Simulation summary

Calculations on CrCl3 (R-3c) with HSE06 yield a calculated minimum direct energy gap of 2.998 eV and a largest local spin magnetic moment μ_spin of 2.863 Bohr magnetons. When CrCl3 (monoclinic layered, C2/m) is measured, the optical gap is 3.1 eV (optical transmission). When CrCl3 (vacancy-ordered CdCl2 type) is measured, the ordered moment is 3 μB (for Cr).